Computed values

Measurements on BN (cubic, F-43m) find an electron mobility of 200 cm²/(V s) (300 K), a hole mobility of 500 cm²/(V s) (300 K, p-type, acceptor concentration 5e18 cm-3) and a hole mobility of 500 cm²/(V s) (5e+18 carriers per cm³, Hall mobility, p-type). Measurements on BN (zincblende, F-43m) find an electron mobility of 200 cm²/(V s) (n-type, highest achieved, donor density 6e16 cm-3). When BN (space group P-6m2) (started as P-6m2) is calculated with PBEsol on HSE06 bands+SOC, the electron mobility at 300 K (mean over directions) is 35.17 cm²/(V s), the electron mobility at 300 K (in the basal plane) is 50.74 cm²/(V s), the electron mobility at 300 K (along c) is 4.030 cm²/(V s), the hole mobility at 300 K (mean over directions) is 91.47 cm²/(V s), the hole mobility at 300 K (in the basal plane) is 132.9 cm²/(V s) and the hole mobility at 300 K (along c) is 8.559 cm²/(V s).

In the lab, unstrained Mg2Si (Fm-3m) shows an electron mobility of 405 cm²/(V s) (300 K, Hall mobility). We ran PBEsol on HSE06 bands+SOC on Mg2Si (space group Fm-3m) (+1.5% uniaxial strain along [001]) and found that its electron mobility at 300 K (mean over directions) is 499.4 cm²/(V s), its electron mobility at 300 K (along the stress) is 590.3 cm²/(V s) and its electron mobility at 300 K (across the stress, on average) is 454.0 cm²/(V s).

When unstrained ZnO (adamantine, P63mc) is measured, the electron mobility is 200 cm²/(V s) (300 K, Hall mobility). When wurtzite ZnO (space group P63mc) (+1.2% biaxial strain in the (0001) plane) is calculated with PBEsol on HSE06 bands+SOC, the electron mobility at 300 K (mean over directions) is 310.8 cm²/(V s), the electron mobility at 300 K (in the strained plane, on average) is 342.6 cm²/(V s) and the electron mobility at 300 K (normal to the strained plane) is 247.1 cm²/(V s).

We ran PBEsol on HSE06 bands+SOC on cubic rubidium sulphide (at 2 GPa) and found that its electron mobility at 300 K (mean over directions) is 63.94 cm²/(V s).

When SnS2 (P-3m1) is measured, the electron mobility is 50 cm²/(V s) (single crystal) and the electron mobility is 51.5 cm²/(V s) (295 K, Hall mobility, highest value in a review's table). We ran PBEsol on HSE06 bands+SOC on 2H-tin(IV) sulfide (space group P$\bar{3}$m1) and found that its electron mobility at 300 K (mean over directions) is 74.59 cm²/(V s), its electron mobility at 300 K (in the basal plane) is 79.14 cm²/(V s), its electron mobility at 300 K (along c) is 65.51 cm²/(V s), its hole mobility at 300 K (mean over directions) is 17.61 cm²/(V s), its hole mobility at 300 K (in the basal plane) is 6.043 cm²/(V s) and its hole mobility at 300 K (along c) is 40.73 cm²/(V s).

Experimentally, BeTe (F-43m) has a hole mobility of 20 cm²/(V s) (zincblende, 298 K). We ran PBEsol on HSE06 bands+SOC on B3 beryllium telluride and found that its electron mobility at 300 K (mean over directions) is 458.7 cm²/(V s) and its hole mobility at 300 K (mean over directions) is 623.1 cm²/(V s).

Experiment gives AlN (P63mc) an electron mobility of 426 cm²/(V s), an electron mobility of 425 cm²/(V s), a hole mobility of 14 cm²/(V s) (wurtzite, 300 K, intrinsic) and a hole mobility of 14 cm²/(V s) (298 K). When 2H-aluminum nitride is calculated with PBEsol on HSE06 bands+SOC, the electron mobility at 300 K (mean over directions) is 792.6 cm²/(V s), the electron mobility at 300 K (in the basal plane) is 917.2 cm²/(V s), the electron mobility at 300 K (along c) is 543.4 cm²/(V s), the hole mobility at 300 K (mean over directions) is 69.64 cm²/(V s), the hole mobility at 300 K (in the basal plane) is 26.87 cm²/(V s) and the hole mobility at 300 K (along c) is 155.2 cm²/(V s).

Experimentally, CdTe (F-43m) has an electron mobility of 1100 cm²/(V s) (300 K) and a hole mobility of 100 cm²/(V s) (300 K, undoped). When zinc-blende CdTe (space group F-43m) is calculated with PBEsol on HSE06 bands+SOC, the electron mobility at 300 K (mean over directions) is 1287 cm²/(V s), the electron mobility at 300 K (in the strained plane, on average) is 1287 cm²/(V s), the electron mobility at 300 K (normal to the strained plane) is 1287 cm²/(V s), the hole mobility at 300 K (mean over directions) is 102.5 cm²/(V s), the hole mobility at 300 K (in the strained plane, on average) is 102.5 cm²/(V s) and the hole mobility at 300 K (normal to the strained plane) is 102.5 cm²/(V s).

When Zn2SSe (space group P-4m2) (-3% biaxial strain in the (001) plane) is calculated with PBEsol on HSE06 bands+SOC, the electron mobility at 300 K (mean over directions) is 576.3 cm²/(V s), the electron mobility at 300 K (in the strained plane, on average) is 574.8 cm²/(V s), the electron mobility at 300 K (normal to the strained plane) is 579.2 cm²/(V s), the hole mobility at 300 K (mean over directions) is 102.0 cm²/(V s), the hole mobility at 300 K (in the strained plane, on average) is 114.7 cm²/(V s) and the hole mobility at 300 K (normal to the strained plane) is 76.74 cm²/(V s).

Experiment gives unstrained ZnS (cubic, F-43m) a hole mobility of 0.001 m²/(V s) (298 K). Experiment gives unstrained ZnS (sphalerite, F-43m) an electron mobility of 180 cm²/(V s) (298 K). When sphalerite (zinc sulphide) (-3% biaxial strain in the (001) plane) is calculated with PBEsol on HSE06 bands+SOC, the electron mobility at 300 K (mean over directions) is 484.5 cm²/(V s), the electron mobility at 300 K (in the strained plane, on average) is 479.6 cm²/(V s), the electron mobility at 300 K (normal to the strained plane) is 494.2 cm²/(V s), the hole mobility at 300 K (mean over directions) is 70.72 cm²/(V s), the hole mobility at 300 K (in the strained plane, on average) is 72.52 cm²/(V s) and the hole mobility at 300 K (normal to the strained plane) is 67.12 cm²/(V s).

When Mg$_2$ZnO$_3$ (space group I4/mmm) (+0.75% biaxial strain in the (001) plane) is calculated with PBEsol on HSE06 bands+SOC, the electron mobility at 300 K (mean over directions) is 252.6 cm²/(V s), the electron mobility at 300 K (in the strained plane, on average) is 255.9 cm²/(V s) and the electron mobility at 300 K (normal to the strained plane) is 246.0 cm²/(V s).

We ran PBEsol on HSE06 bands+SOC on B$_2$PSb (space group R3m) (+3% biaxial strain in the (0001) plane) and found that its electron mobility at 300 K (mean over directions) is 275.0 cm²/(V s), its electron mobility at 300 K (in the strained plane, on average) is 323.2 cm²/(V s) and its electron mobility at 300 K (normal to the strained plane) is 178.5 cm²/(V s).

We ran PBEsol on HSE06 bands+SOC on BPSe$_4$ (space group I$\bar{4}$) and found that its electron mobility at 300 K (mean over directions) is 65.83 cm²/(V s), its electron mobility at 300 K (in the basal plane) is 61.65 cm²/(V s), its electron mobility at 300 K (along c) is 74.19 cm²/(V s), its hole mobility at 300 K (mean over directions) is 270.6 cm²/(V s), its hole mobility at 300 K (in the basal plane) is 241.7 cm²/(V s) and its hole mobility at 300 K (along c) is 328.2 cm²/(V s).

Experimentally, unstrained MgO (Fm-3m) has an electron mobility of 10 cm²/(V s). We ran PBEsol on HSE06 bands+SOC on B1 magnesia (-1.2% biaxial strain in the (111) plane) and found that its electron mobility at 300 K (mean over directions) is 308.7 cm²/(V s), its electron mobility at 300 K (in the strained plane, on average) is 306.6 cm²/(V s) and its electron mobility at 300 K (normal to the strained plane) is 312.9 cm²/(V s).

In experiments on Ga0.5Al0.5N (alloy, P63mc), the electron mobility is 33.6 cm²/(V s) (film, doped, 1.4e+18 carriers per cm³, 295 K, Hall mobility, van der Pauw Hall effect). When ordered Ga$_{0.5}$Al$_{0.5}$N (space group P4/mmm) (-0.75% uniaxial strain along [110]) is calculated with PBEsol on HSE06 bands+SOC, the electron mobility at 300 K (mean over directions) is 985.5 cm²/(V s), the electron mobility at 300 K (along the stress) is 910.7 cm²/(V s) and the electron mobility at 300 K (across the stress, on average) is 1023 cm²/(V s).

When NaInSe$_2$ (space group R$\bar{3}$m) (+3.6% biaxial strain in the (0001) plane) is calculated with PBEsol on HSE06 bands+SOC, the electron mobility at 300 K (mean over directions) is 345.6 cm²/(V s), the electron mobility at 300 K (in the strained plane, on average) is 371.6 cm²/(V s) and the electron mobility at 300 K (normal to the strained plane) is 293.7 cm²/(V s).

When ordered Sc$_{0.5}$In$_{0.5}$N (space group R3m) (+0.75% uniaxial strain along [11-20]) is calculated with PBEsol on HSE06 bands+SOC, the electron mobility at 300 K (mean over directions) is 805.3 cm²/(V s), the electron mobility at 300 K (along the stress) is 922.3 cm²/(V s), the electron mobility at 300 K (across the stress, on average) is 746.8 cm²/(V s), the hole mobility at 300 K (mean over directions) is 34.38 cm²/(V s), the hole mobility at 300 K (along the stress) is 31.42 cm²/(V s) and the hole mobility at 300 K (across the stress, on average) is 35.85 cm²/(V s).

Measurements on SiC (F-43m) find an electron mobility of 1000 cm²/(V s) (3C, 300 K, Hall mobility) and a hole mobility of 50 cm²/(V s) (3C, 300 K, undoped). When zincblende silicon carbide is calculated with PBEsol on HSE06 bands+SOC, the electron mobility at 300 K (mean over directions) is 2053 cm²/(V s), the electron mobility at 300 K (along the stress) is 2053 cm²/(V s), the electron mobility at 300 K (across the stress, on average) is 2053 cm²/(V s), the hole mobility at 300 K (mean over directions) is 168.2 cm²/(V s), the hole mobility at 300 K (along the stress) is 168.2 cm²/(V s) and the hole mobility at 300 K (across the stress, on average) is 168.2 cm²/(V s).

As measured, CdS (P63mc) has an electron mobility of 0.034 m²/(V s) (300 K, intrinsic), an electron mobility of 265 cm²/(V s) (in the basal plane, 295 K, drift mobility, time of flight) and an electron mobility of 275 cm²/(V s) (295 K, drift mobility, time of flight). When CdS (space group P63/mmc) is calculated with PBEsol on HSE06 bands+SOC, the electron mobility at 300 K (mean over directions) is 463.1 cm²/(V s), the electron mobility at 300 K (in the basal plane) is 469.9 cm²/(V s) and the electron mobility at 300 K (along c) is 449.5 cm²/(V s).

Measurements on unstrained AlP (F-43m) find an electron mobility of 80 cm²/(V s) (295 K, Hall mobility). We ran PBEsol on HSE06 bands+SOC on cubic aluminium phosphide (+1.6% uniaxial strain along [001]) and found that its electron mobility at 300 K (mean over directions) is 568.2 cm²/(V s), its electron mobility at 300 K (along the stress) is 715.6 cm²/(V s), its electron mobility at 300 K (across the stress, on average) is 494.5 cm²/(V s), its hole mobility at 300 K (mean over directions) is 134.5 cm²/(V s), its hole mobility at 300 K (along the stress) is 120.2 cm²/(V s) and its hole mobility at 300 K (across the stress, on average) is 141.7 cm²/(V s).

When YScAlN$_3$ (space group P3m1) (-3% biaxial strain in the (0001) plane) is calculated with PBEsol on HSE06 bands+SOC, the electron mobility at 300 K (mean over directions) is 513.4 cm²/(V s), the electron mobility at 300 K (in the strained plane, on average) is 511.4 cm²/(V s), the electron mobility at 300 K (normal to the strained plane) is 517.5 cm²/(V s), the hole mobility at 300 K (mean over directions) is 262.8 cm²/(V s), the hole mobility at 300 K (in the strained plane, on average) is 176.2 cm²/(V s) and the hole mobility at 300 K (normal to the strained plane) is 436.0 cm²/(V s).

We ran PBEsol on HSE06 bands+SOC on AlBP2 (space group P3m1) and found that its electron mobility at 300 K (mean over directions) is 607.6 cm²/(V s), its electron mobility at 300 K (in the basal plane) is 542.4 cm²/(V s), its electron mobility at 300 K (along c) is 738.0 cm²/(V s), its electron mobility at 300 K (in the strained plane, on average) is 640.2 cm²/(V s), its electron mobility at 300 K (normal to the strained plane) is 542.4 cm²/(V s) and its hole mobility at 300 K (mean over directions) is 272.2 cm²/(V s).

When antifluorite Li2Te (space group Fm-3m) is calculated with PBEsol on HSE06 bands+SOC, the electron mobility at 300 K (mean over directions) is 125.7 cm²/(V s) and the hole mobility at 300 K (mean over directions) is 49.40 cm²/(V s).

When CsAu (space group Pm-3m) is calculated with PBEsol on HSE06 bands+SOC, the electron mobility at 300 K (mean over directions) is 163.5 cm²/(V s) and the hole mobility at 300 K (mean over directions) is 380.5 cm²/(V s).